Computed values

| Compound | Symmetry | Case | Method | Remark | Result | expt. |
|---|---|---|---|---|---|---|
| InGa2PBi2 | I-4m2 | -3% biaxial strain in the (001) plane | PET-OMAD-S (machine-learned potential) | - | strain energy 8.829 meV per atom; average in-plane stress (σxx + σyy)/2 (tensile > 0) -1.625 GPa | - |
| GaAl | R-3m | +3% biaxial strain in the (10-10) plane | PBEsol | - | density of electronic states g(E) within roughly 0.2 eV on either side of the Fermi level 0.394 states/eV per atom; average in-plane stress (σxx + σyy)/2 (tensile > 0) 0.114 GPa | - |
| In7P6As | Cm | - | r2SCAN+D3(BJ)-ATM | - | computed E_gap 0.92 eV | - |
| sphalerite (ZnS) | - | - | GW (G₀W₀@PBE) | - | computed lowest direct band-gap energy E_dir 3.364 eV | band gap 3.6 eV (β, 0 K) |
| Mo1 N2 W1 | Cc, monoclinic | - | SevenNet-0 (machine-learned potential) | - | isotropic shear modulus μ (Hill approximation) 140.4 GPa; Hill-averaged Young's modulus 373.5 GPa; VRH Poisson's ratio 0.330; aggregate compressional wave velocity VP 6.705 km/s; transverse wave speed cT in a polycrystalline solid 3.375 km/s; elastic Debye temperature θD 516.7 K | - |
| vacancy-ordered double perovskite K2SnBr6 | Fm-3m, cubic | - | AM05 | - | electron effective mass 0.32 m_e | - |
| Ca1 Mg14 Nb1 | P-6m2, hexagonal | (0001) biaxial strain, ε = +0.8% | PBEsol | - | out-of-plane strain normal to (0001) -0.306 % | - |
| Li1 Mn11 O17 | R3m, rhombohedral | - | PBE+U | - | largest on-site spin moment 4.540 μ_B | - |
| Hf1 Mo1 S4 | - | two-dimensional crystal, lattice fixed to that of WMoS4 | BLYP | - | density of electronic states g(E) within roughly 0.2 eV on either side of the Fermi level 0.499 states/eV per atom | - |
| rhombohedral RbGeI3 | R3m, rhombohedral | - | r2SCAN | - | computed E_gap 1.02 eV | - |
| Bi2 Sn1 Zn1 | R3m, rhombohedral | - | PBE | - | volume 36.1 Å^3/atom | - |
| O1 Rb1 Se1 Y1 | Pmm2, orthorhombic | - | PBE | - | electron effective mass 0.39 m_e | - |
| HfRuP | P-62m | - | revPBE | - | computed E_gap 0.00 eV | band gap 0 eV (hexagonal Fe2P type, a metal, no gap) |
| Sr2ZrTiO6 | P4/mmm | at 15 GPa | GW (G₀W₀@PBEsol) | - | computed lowest direct band-gap energy E_dir 4.332 eV | - |
| Pb2 Se3 Sn2 Te1 | P4/mmm, tetragonal | - | LDA | - | volume 27.8 Å^3/atom | - |
| Nb2 S5 | Pmmn, orthorhombic | - | SevenNet-0 (machine-learned potential) | - | enthalpy of formation -0.68 eV/atom | - |
| CuGe2SnTe5 | P3m1 | - | rev-vdW-DF2 | - | density of electronic states g(E) within roughly 0.2 eV on either side of the Fermi level 0.612 states/eV per atom | - |
| Ba3 Nb1 O7 Rh1 | I4mm, tetragonal | (100) biaxial strain, ε = +2.4% | WC | doubtful | density of electronic states g(E) within roughly 0.4 eV on either side of the Fermi level 0.230 states/eV per atom | - |
| Cd3Zn5S8 | P3m1 | +1% uniaxial strain along [1-100] | PBEsol | - | computed E_gap 1.18 eV | - |
| Cd3 Se2 Te2 Zn1 | Amm2, orthorhombic | - | PBEsol | - | electron effective mass 0.05 m_e | - |
| Cl6 Cs2 Pt1 | Fm-3m, cubic | under uniaxial strain of -0.75% in the [001] direction | PBE | - | density 3.774 g/cm^3; mean nearest-neighbor separation 2.663 Å; shortest Pt–neighbor distance in the first coordination shell 2.353 Å; distance from Pt to its farthest first-shell neighbor 2.353 Å; mean strain normal to the load axis 0.218 % | unstrained Cl6 Cs2 Pt1 (Fm-3m): density 4.197 g/cm³ |
| Ni1 Pt1 W1 | Imm2, orthorhombic | +2.4% shear, axes [001] and [100] | PBEsol | - | density of electronic states g(E) within roughly 0.2 eV on either side of the Fermi level 0.580 states/eV per atom; mean Fermi speed 4.572 10⁵ m/s; strain energy 2.012 meV per atom; shearing stress (τ) 1.959 GPa | - |
| 1T-HfS2 | - | - | LDA | - | volume 20.6 Å^3/atom | - |
| Al1 B3 Mn2 V2 | P63/mmc, hexagonal | - | PBE | - | volume 10.7 Å^3/atom | - |
| O4 Si1 Zr1 | Cmmm, orthorhombic | at a pressure of 12 GPa | PBEsol | - | volume 9.8 Å^3/atom | O4 Si1 Zr1 (I41/amd) at ambient pressure: volume 10.97 Å³/atom (diffraction) |
| Hf1 O4 Ti1 | P-4m2, tetragonal | at a pressure of 6 GPa | HSE06 | - | computed lowest direct band-gap energy E_dir 4.037 eV | - |
| TiCoPtAl | Pmmm | - | MACE-MPA-0 (machine-learned potential) | - | volume 13.9 Å^3/atom | - |
| MgHgSe2 | P-4m2 | - | LDA | without LO-TO splitting | highest optical phonon frequency at Γ 289 cm^-1 | - |
| Cu6 In1 Sn1 | P4/mmm, tetragonal | - | PBE | - | computed E_gap 0.00 eV | - |
| La1 S3 Y1 | P3m1, trigonal | - | PET-OMat-S (machine-learned potential) | without LO-TO splitting | highest optical phonon frequency at Γ 279 cm^-1 | - |
| SnBiSbS4 | I-4m2 | at 3 GPa | PBE+D3(BJ) | - | volume 23.6 Å^3/atom | - |
| calcite-type FeBO3 | - | - | PBEsol+U | not the ground state | electron effective mass 1.51 m_e | - |